According to MACE-MPA-0 (machine-learned potential), SnHfO4 (#13) has a volume per atom of 12.4 Å3/atom.

According to DFT-PBEsol, In5Cu3 (#6) has a volume per atom of 19.7 Å3/atom.

According to PET-OMat-S (machine-learned potential), NiPtGeSi (#6) (biaxial ε_∥ = -1%, (100) plane) has a volume per atom of 14.3 Å3/atom.

According to GFN1-xTB (tight binding), Al3Ga2P3As2 (#160) (biaxial ε_∥ = +0.75%, (0001) plane) has a volume per atom of 22.3 Å3/atom.

According to DFT-PBE, Co2Fe2N (#123) has a volume per atom of 10.5 Å3/atom.

According to DFT-PBE, ordered Si0.5Sn0.5 (#8) has a volume per atom of 27.7 Å3/atom.

At the DFT-PBE level, fcc Ti shows a volume per atom of 17.3 Å3/atom. Experimentally, Ti (P63/mmc) has a volume of 17.66 Å³/atom (diffraction).

According to DFT-PBEsol, AlAgTe2 (#6) has a volume per atom of 26.9 Å3/atom. In the lab, AlAgTe2 (I-42d) shows a volume of 29.31 Å³/atom (diffraction).

According to SevenNet-0 (machine-learned potential), TiHfMgSrO6 (#216) (under 4 GPa) has a volume per atom of 12.5 Å3/atom.

At the SevenNet-0 (machine-learned potential) level, ZrCo6Ge3Si3 (P-6m2) (+0.8% biaxial strain in the (0001) plane) shows a volume per atom of 12.9 Å3/atom.

At the PET-OMat-S (machine-learned potential) level, InAgCu2 (#216) shows a volume per atom of 15.9 Å3/atom.

At the MACE-MPA-0 (machine-learned potential) level, Sr2Hg4TlIn (R-3m) (-3.6% uniaxial strain along [0001]) shows a volume per atom of 28.1 Å3/atom.